DFT results

compound & space group & case & measured & functional & result \\
\hline
Sb2TeSe2 & P21/c & - & Sb2TeSe2 (R3m): volume = 28.79 Å³/atom (diffraction) & r2SCAN+rVV10 & cell volume per atom 30.5 A^3/atom \\
RbLi2Bi2SbTe3Se3 & P3m1 & nonmagnetic calculation & - & r2SCAN+rVV10 & cell volume per atom 28.9 A^3/atom \\
K6Ir2O9 & Cmcm & - & - & r²SCAN & formation energy from the elements -1.34 eV/atom \\
W7N8 & Cmmm & - & - & r²SCAN & compression modulus 339 GPa \\
Ni4As3P2 & P-6m2 & (11-20) surface, no spin & - & r²SCAN & surface energy 0.97 J m⁻² \\
CdSiN2 & Pna21 & - & - & r²SCAN & electronic contribution to the dielectric constant from r2SCAN 5.25 \\
RuGe(210) & Pm-3m & - & - & r²SCAN & vacuum work function 4.62 eV \\
CuUO2Cl4 & P-1 & - & - & r²SCAN & formation energy from the elements -1.86 eV/atom \\
Ta4Si5As3 & P4mm & - & - & r²SCAN & formation energy from the elements -0.51 eV/atom \\
Ag2MgGeO4 & C2/m & - & - & HSE06 & calculated direct gap Eg^dir 2.41 eV; calculated band-gap energy (incl. SOC) 1.94 eV \\
inverse perovskite Ba3GeO & Pnma & point defect H_i & - & the study of a defect (r2SCAN+rVV10, against HSE06's band edges) & mid-gap defect formation energy in the most favourable chemical-potential limit 0.62 eV \\
V2CuGa4 & P4/mbm & - & - & r²SCAN & cell volume per atom 15.2 A^3/atom \\